First-principles data

compound, symmetry, system, functional, remark, result, lab value
Cs2La3YCl14, #63, -, r²SCAN, -, density 3.51 g/cm3; decomposition energy ΔE_d (compound minus competing phases) 47 meV/atom; crystal binding energy relative to isolated atoms 4.42 eV per atom, -
Hf2NiPt, #11, spin-restricted, r²SCAN, -, crystal binding energy relative to isolated atoms 6.58 eV per atom; Fermi-level density of states 0.705 per eV per atom, -
B2 PbS, -, -, r2SCANh, -, atomic volume 24.0 Å3/atom, PbS (Fm-3m): volume = 26.15 Å³/atom (diffraction)
CoBeB, #189, -, r²SCAN, -, E_f -0.23 eV per atom, -
ScTi4C5, #87, -, GGA-PBE, -, magnetization M 0.00 μB/atom, -
Heusler Fe2VSi, -, -, r²SCAN, -, modulus of rigidity (G) 131.3 GPa; Young modulus 326 GPa, -
Ba2MnIrO6, #164, -, r2SCAN+U, -, density 7.19 g/cm3; decomposition energy ΔE_d (compound minus competing phases) 38 meV/atom, -
Mn2FeCl6, #58, element: Mn, r2SCAN+U+V (U and V by linear response), -, r2SCAN+U+V band gap 4.83 eV, -
NiCo2O2F4, #136, -, r2SCAN+U, -, E_f -1.73 eV per atom, -
LiMgPdSn-type MnCoNiAl, -, -, r²SCAN, -, atomic volume 11.8 Å3/atom, -
Ga3IrSe3, Cm, -, HSE, -, calculated E_g (direct) 2.30 eV, -
MgCrV2O6, #146, -, r²SCAN, the magnetic order is undecided, largest site-resolved magnetic moment 2.35 Bohr magnetons; magnetic energy difference ΔE = E_other − E_FM (lowest-energy other order) -0.7 meV per magnetic atom, -